Calculated properties

When WHfTiO6 (space group P1) is calculated with PBEsol, the lowest optical phonon at the zone centre (negative if imaginary) is 31.92 cm⁻¹.

Measurements on unstrained Mg3BN3 (P63/mmc) find a volume of 12.46 Å³/atom (diffraction). We ran r2SCAN on hexagonal Mg$_3$BN$_3$ (-0.8% (10$\bar{1}$0) biaxial strain) and found that its volume is 12.3 Å³ per atom.

When Ti$_6$Zr$_3$CN$_2$ (space group C2/m) (+0.8% (001) biaxial strain) is calculated with PET-MAD-S 1.6 (machine-learned potential), the energy relative to the unstrained cell is 1.566 meV/atom and the mean in-plane stress, positive in tension is 2.116 GPa.

We ran PBEsol on Al$_2$AuAgO$_4$ (space group P$\bar{6}$m2) (at 5 GPa) (remark: without LO-TO splitting) and found that its highest zone-center phonon frequency is 798 cm⁻¹.

We ran HSE06 on MgCaK$_2$As$_2$ (space group P$\bar{4}$m2) and found that its volume is 30.0 Å³ per atom.

When GaAgO2 (R-3m) at ambient pressure is measured, the optical gap is 2.4 eV (powder, optical onset). We ran PBEsol+D3(BJ) on α-GaAgO$_2$ (at 10 GPa) and found that its calculated band gap is 0.77 eV.

When MnNi (space group Pmmn) is calculated with r2SCAN, the lattice constant a is 2.390 Å, the lattice constant b is 3.528 Å, the lattice constant c is 4.911 Å, the density is 9.114 g/cm³, the mean distance to the nearest neighbour is 2.390 Å and the mean distance from Mn to its 12 nearest neighbours is 2.444 Å.

As measured, unstrained SnBa2O4 (I4/mmm) has a volume of 16.17 Å³/atom (diffraction). We ran rigid-ion Morse (force field) on Ruddlesden-Popper SnBa$_2$O$_4$ (space group I4/mmm) (uniaxial strain ∥ [001]: +0.5%) and found that its volume is 16.4 Å³ per atom.